MnICl in Pmmn by r2SCAN+rVV10 => average volume per atom 35.7 Å^3/atom
AsTeI in P3m1 by vdW-DF3-opt2 => average volume per atom 31.4 Å^3/atom
CsPdPtS3 in C2/m by r2SCAN+rVV10 => average volume per atom 25.0 Å^3/atom
titanium niobium silicide Ti₃Nb₂Si₃ in P6₃/mcm by DFT (r2SCAN) => average volume per atom 16.0 Å^3/atom
molybdenum aluminum germanide MoAlGe in Fdd2 by DFT (r2SCAN) => average volume per atom 14.9 Å^3/atom
LiBaSrPt in F-43m by DFT (r2SCAN) => average volume per atom 29.1 Å^3/atom
Tl₂MgO₂Cl₄ in C2/m by r2SCAN+rVV10 => average volume per atom 20.5 Å^3/atom
intermetallic ThUGa₆ in Fm3̄m by DFT (PBE) => average volume per atom 20.6 Å^3/atom
lead titanium oxide PbTiO₃ in R3̄ by DFT (r2SCAN) => average volume per atom 16.4 Å^3/atom; vs expt.: PbTiO3 (P4mm): volume 12.62 Å³/atom (298 K, diffraction)
Rh3Cd2Ge in P-3m1 by DFT (r2SCAN) => average volume per atom 15.3 Å^3/atom
lucabindiite (KAs₄O₆Cl) by HSE06+D3 => average volume per atom 17.1 Å^3/atom; vs expt.: volume 17.68 Å³/atom (diffraction)
nickel cadmium boride Ni₇Cd₂B₇ in Cmcm by DFT (r2SCAN) => average volume per atom 9.6 Å^3/atom
K3MnO4 in I-42m by r2SCAN+U => average volume per atom 18.3 Å^3/atom
Rh₃SbTe₃ in Cm by DFT (r2SCAN) => average volume per atom 21.8 Å^3/atom
potassium neodymium telluride KNdTe₂ in R3̄m by r2SCAN+rVV10 => average volume per atom 37.0 Å^3/atom; vs expt.: volume 36.97 Å³/atom (diffraction)
nickel boride NiB in Cmcm by DFT (PBE) => average volume per atom 8.1 Å^3/atom; vs expt.: volume 8.02 Å³/atom (diffraction)
cubic KBiO₃ in Pn3̄ by DFT (r2SCAN) => average volume per atom 16.9 Å^3/atom
lithium neodymium oxide LiNdO₂ in Pnma by DFT (r2SCAN) => average volume per atom 13.9 Å^3/atom
Na₇O₂Cl₃ in Immm by DFT (r2SCAN) => average volume per atom 18.6 Å^3/atom
Te₂At in P4/nmm by r2SCAN+rVV10 => average volume per atom 38.1 Å^3/atom
cesium palladium bromide Cs₂PdBr₄ in P4₂/mnm by r2SCAN+rVV10 => average volume per atom 40.0 Å^3/atom
PbMg(CO₃)₂ in R32 by DFT (r2SCAN) => average volume per atom 11.7 Å^3/atom
Cu₃I₂Cl in Cc by r2SCAN+rVV10 => average volume per atom 23.9 Å^3/atom
potassium zirconium niobium telluride K₂Zr₁₁NbTe₈ in Amm2 by DFT (r2SCAN) => average volume per atom 26.2 Å^3/atom
YBiO₂Br₂ in P2₁/m by DFT (PBEsol) => average volume per atom 20.9 Å^3/atom
radium barium zirconium oxide Ra₂BaZrO₅ in P4/nmm by DFT (r2SCAN) => average volume per atom 18.9 Å^3/atom
ZnS in Pnma by DFT (r2SCAN) => average volume per atom 21.2 Å^3/atom; vs expt.: ZnS (10-layer polytype, P63mc): volume 19.76 Å³/atom (diffraction)
lithium copper oxide LiCuO₂ in I4₁/amd by DFT (r2SCAN) => average volume per atom 9.2 Å^3/atom
magnesium iridium boride MgIr₂B₂ in Fddd by DFT (r2SCAN) => average volume per atom 13.7 Å^3/atom
lithium magnesium aluminum oxide LiMgAlO₃ in Imm2 by DFT (r2SCAN) => average volume per atom 8.3 Å^3/atom
TbNi₂GeP in I4mm by DFT (r2SCAN) => average volume per atom 14.9 Å^3/atom
In₂CrSiO₈ in Amm2 by DFT (r2SCAN) => average volume per atom 12.9 Å^3/atom